Simulation summary

Calculations on monoclinic Hf$_2$TiMoSi$_4$ [Pm] with SevenNet-l3i5 (machine-learned potential) yield a volume of 15.8 Å³/atom.

With DFT (PBEsol), we obtain for tetragonal RbCu$_4$S$_3$ [P4/mmm] a volume of 17.3 Å³/atom.

With PET-OMAD-S (machine-learned potential), we obtain for hexagonal Ta$_5$As$_6$ [P6$_3$/mcm] a volume of 17.9 Å³/atom.

With PET-OMAD-S (machine-learned potential), we obtain for monoclinic SiSn [P2/c] a volume of 21.0 Å³/atom.

Calculations on HfTa4W2C7 [R3m] (+0.75% biaxial strain in the (0001) plane) with DFT (r2SCAN) yield a volume of 11.2 Å³/atom.

Calculations on orthorhombic PbHg$_2$SeTe$_2$ [Imm2] with DFT (PBEsol) yield a volume of 36.1 Å³/atom.

When unstrained BN (F-43m) is measured, the volume is 5.91 Å³/atom (diffraction). With PBEsol+D3(BJ), we obtain for w-boron nitride (biaxially strained by +2% in the (11$\bar{2}$0) plane) a volume of 6.0 Å³/atom.

With PET-OMat-S (machine-learned potential), we obtain for orthorhombic Mn$_3$Co$_3$Ga$_2$N$_2$ [Pmmm] (biaxially strained by -3% in the (100) plane) a volume of 10.2 Å³/atom.

Calculations on HfTi3Si4 [Pmmm] with DFT (r2SCAN) yield a volume of 15.1 Å³/atom.

Calculations on trigonal InGaN$_2$ [P3m1] (biaxially strained by -1.5% in the (11$\bar{2}$0) plane) with DFT (PBEsol) yield a volume of 13.2 Å³/atom.

With DFT (PBE), we obtain for hexagonal Co$_2$PdNi [P$\bar{6}$m2] a volume of 12.2 Å³/atom.

Calculations on trigonal SnReS$_4$ [P3m1] with rev-vdW-DF2 yield a volume of 20.5 Å³/atom.